PET-OMat-S+D3(BJ) (machine-learned potential) gives Li$_2$ZrN$_2$ (lithium zirconium nitride) (#164) (+3% [11$\bar{2}$0] uniaxial strain) a cell volume per atom of 10.0 A^3/atom.

PET-OMat-S (machine-learned potential) predicts that SnSi2GeO8 (C2) (+3.6% uniaxial strain along [010]) has a lowest optical-branch frequency at the BZ center (negative for an imaginary mode) of 70.31 cm-1.

DFT (PBEsol) gives Mg$_2$SnSiN$_4$ (#82) ((100)-plane biaxial strain: +0.75%) a calculated energy band gap of 1.99 eV.

DFT (PBEsol) gives Sc$_2$V$_2$PtCu intermetallic (#123) (4 GPa) a DOS within ~0.2 eV of E$_F$ of 0.905 states/eV per atom.

HSE03 predicts that Al$_2$TaNbN$_4$O$_2$ (#1) has a calculated energy band gap of 3.73 eV.

Stillinger-Weber (force field) gives ordered CdSe$_{0.8}$Te$_{0.2}$ (#119) a cell volume per atom of 28.9 A^3/atom.

HSE06@PBE gives ZnHgSSe (#160) a calculated direct band gap of 1.209 eV.

DFT (r2SCAN) predicts that zirconium rhodium aluminum arsenide (Zr$_2$Rh$_4$AlAs) (#166) has a formation energy per atom of -0.85 eV atom⁻¹.

PBE0 gives ordered Ge$_{0.25}$Si$_{0.75}$C (#25) a calculated direct band gap of 3.167 eV.

GLLB-SC gives ordered Hg$_{0.5}$Zn$_{0.5}$S (#186) (+1.6% [11$\bar{2}$0] uniaxial strain) a calculated direct band gap of 1.213 eV.

DFT (PBE) gives FeNiCdZn intermetallic (#25) ((001)-plane biaxial strain: -2.4%) a largest Ni–ligand distance in the first coordination shell of 3.065 angstrom and a relative change in the (001) interplanar spacing of 3.080 %.

DFT (PBEsol) predicts that GaAl$_3$P$_2$As$_2$ (#6) (+0.8% [001] uniaxial strain) has a hole effective mass (harmonic mean over directions) of 0.253 m_0, a strain energy of 0.478 meV/atom and a uniaxial stress σ (positive in tension) of 0.928 GPa.

rVV10 gives β-H$_2$NiO$_2$ an elastic constant C$_{44}$ of 33.74 GPa, a largest atomic spin magnetic moment of 1.612 μ_B and a Poisson's ratio (Hill) of 0.250. Experiment gives it an ordered moment of 2 μB (beta, brucite type, powder, for Ni, neutron diffraction).

r2SCAN+rVV10 predicts that TiSnS$_3$Se (#156) has a calculated energy band gap of 0.17 eV.

DFT-LDA gives AuCuSnBi intermetallic (#156) a DOS within ~0.2 eV of E$_F$ of 0.452 states/eV per atom.

SevenNet-l3i5 (machine-learned potential) predicts that Pt$_3$Zn intermetallic (#221) (fixed Ag$_3$Zn cell) has a lowest optical-branch frequency at the BZ center (negative for an imaginary mode) of -43.22 cm-1.